BaCaSi(010) [Pnma], film thickness 7.5 Å by r²SCAN => IP 2.8 eV
tetragonal potassium trifluoromanganate [I4/mcm] by PET-OMat-S+D3(BJ) (machine-learned potential) (remark: not the ground state) => cell volume per atom 15 Å3/atom [experimental value: KMnF3 (Pm-3m): volume = 14.65 Å³/atom (293 K, diffraction)]